DFT results

compound	space group	case	measured	functional	result
cubic AlP	-	-	-	DFT (PBEsol)	polycrystalline shear modulus in the Voigt-Reuss-Hill approximation 45.77 GPa; Young's modulus (Voigt–Reuss–Hill average) 116.8 GPa; C11 128.0 GPa; C12 66.38 GPa; C44 59.68 GPa
BP	P6<sub>3</sub>/mmc	-	BP (F-43m): shear modulus = 136 GPa, Young's modulus = 324 GPa	GFN1-xTB (tight binding)	polycrystalline shear modulus in the Voigt-Reuss-Hill approximation 39.03 GPa; Young's modulus (Voigt–Reuss–Hill average) 100.1 GPa; C11 414.6 GPa; C12 159.8 GPa; C13 2.52 GPa; C33 23.45 GPa
cubic K3Bi	Fm-3m	+2% uniaxial strain along [110]	unstrained K3Bi (P63/mmc): volume = 45.17 Å³/atom (diffraction)	rev-vdW-DF2	mean atomic volume 41.0 A^3/atom
SrIBr	P4/nmm	pressure: 1 GPa	-	PET-OMat-S (machine-learned potential)	mean atomic volume 37.7 A^3/atom
NbW2S6	-	sheet, +2.4% uniaxial strain along a shortest lattice vector	-	MS2	N(E) within ~0.2 eV of E<sub>F</sub> 0.290 states/eV per atom
WMoIrPt	Pmm2	-	-	DFT (PBE)	polycrystalline transverse sound velocity 3.097 km s⁻¹; Debye temperature from elastic wave velocities 413.4 K
CoNi<sub>3</sub>GeSi<sub>3</sub>	Pm	+2.4% isotropic strain within the (001) plane	-	MACE-MPA-0 (machine-learned potential)	mean atomic volume 12.6 A^3/atom
MgCdTe<sub>2</sub>	P3m1	-	-	WC	electron effective mass 0.11 m_e